First-principles data

According to MACE-MPA-0+D3(BJ) (machine-learned potential), Mg₂SnGeO₆ (R3, #146) (remark: without LO-TO splitting) has a top optical phonon of 696 cm-1.
According to PET-OMAD-S (machine-learned potential), MgZnSeTe (R3m, #160) (remark: without LO-TO splitting) has a top optical phonon of 242 cm-1.
At the MACE-MPA-0 (machine-learned potential) level, CrPbSTe (R3m, #160) (remark: not the ground state; doubtful: it relaxed to a cell whose proportions differ from the given one's by over 8%; without LO-TO splitting) shows a top optical phonon of 252 cm-1.
According to PBE+D3(BJ), ZnAl₂SnO₆ (P-3m1, #164) (-1% biaxial strain parallel to (0001)) (remark: without LO-TO splitting) has a top optical phonon of 868 cm-1.
According to EAM (force field), L10 NiFe (P4/mmm, #123) (under biaxial strain of +1% in the (001) plane, other dimensions fixed) (remark: without LO-TO splitting) has a top optical phonon of 472 cm-1.
According to MACE-MPA-0 (machine-learned potential), Mg₂CdZnO₄ (P4mm, #99) (remark: without LO-TO splitting) has a top optical phonon of 531 cm-1.
At the PET-OMat-S (machine-learned potential) level, CaZrTe3 (P63/mmc) (remark: without LO-TO splitting) shows a top optical phonon of 228 cm-1.
According to PBEsol, W₃Re (Immm, #71) (uniaxial [001] strain of +4.5%, laterally clamped) (remark: without LO-TO splitting) has a top optical phonon of 184 cm-1.
At the MACE-MPA-0 (machine-learned potential) level, CrMoN₂ (Pmm2, #25) (remark: without LO-TO splitting) shows a top optical phonon of 536 cm-1.
At the CHGNet 0.3.0 (machine-learned potential) level, Y2Co2O3S3 (P-4m2) (remark: without LO-TO splitting) shows a top optical phonon of 512 cm-1.
According to PBEsol, A15 Mo3Os (Pm-3n) (+2.4% biaxial strain in the (001) plane, other dimensions held) (remark: without LO-TO splitting) has a top optical phonon of 256 cm-1.
According to PBEsol, Lu₂C₂O₇ (C2/m, #12) (remark: without LO-TO splitting) has a top optical phonon of 1090 cm-1.
According to MACE-MPA-0 (machine-learned potential), C15 ZrZn2 (Fd-3m) (at 2.5 GPa) (remark: without LO-TO splitting) has a top optical phonon of 215 cm-1.
At the MACE-MPA-0 (machine-learned potential) level, TiCo₄Al (F-43m, #216) (remark: without LO-TO splitting) shows a top optical phonon of 378 cm-1.
At the r²SCAN+D3(BJ) level, silver(I) nitrite (AgNO₂) (Imm2, #44) (remark: without LO-TO splitting) shows a top optical phonon of 1322 cm-1.
At the SevenNet-0 (machine-learned potential) level, rhombohedral elemental antimony (R-3m, #166) (-2% biaxial strain parallel to (0001)) (remark: without LO-TO splitting) shows a top optical phonon of 144 cm-1. Experimentally, unstrained Sb (A7 (Sb-I), R-3m) has a highest zone-centre phonon of 149.8 cm⁻¹ (300 K, Raman spectroscopy).
At the r2SCAN level, MoWO6 (P4/mmm) (remark: without LO-TO splitting) shows a top optical phonon of 1011 cm-1.
According to PBEsol, B2 CoFe (remark: without LO-TO splitting) has a top optical phonon of 249 cm-1.
At the PBE+D3(BJ) level, HfSSe (P3m1, #156) (+0.5% biaxial strain parallel to (0001)) (remark: without LO-TO splitting) shows a top optical phonon of 302 cm-1.
At the MACE-MPA-0 (machine-learned potential) level, CdZn5S5Se (P3m1) (remark: without LO-TO splitting) shows a top optical phonon of 313 cm-1.
At the SevenNet-l3i5+D3(BJ) (machine-learned potential) level, HfSnSSe₃ (P3m1, #156) (remark: without LO-TO splitting) shows a top optical phonon of 306 cm-1.
According to MACE-MPA-0 (machine-learned potential), ScAlO3 (R3c) (at 4 GPa) (remark: without LO-TO splitting) has a top optical phonon of 717 cm-1.
According to rigid-ion Morse (force field), BaAl₂TiO₆ (P4/mmm, #123) (remark: without LO-TO splitting) has a top optical phonon of 856 cm-1.
According to PBEsol, tellurium-I (uniaxial [1-100] strain of +2.25%, laterally clamped) (remark: without LO-TO splitting) has a top optical phonon of 127 cm-1. As measured, unstrained Te (P3221) has a highest zone-centre phonon of 142 cm⁻¹ (Raman).